Formula & Space group & Case & Theory & Mean atomic volume [Å^3/atom] & experiment \\
\hline
ordered W0.5Mo0.5Te2 & No. 6 & - & PBE+D3(BJ) & 24.5 & - \\
ordered In0.25Ga0.75As & No. 156 & - & GFN1-xTB (tight binding) & 24.3 & - \\
rock-salt LaAs & - & - & PBEsol & 28.7 & volume 28.72 Å³/atom (diffraction) \\
ZrTaCu2 & P4mm & at 6 GPa & EAM (force field) & 14.7 & - \\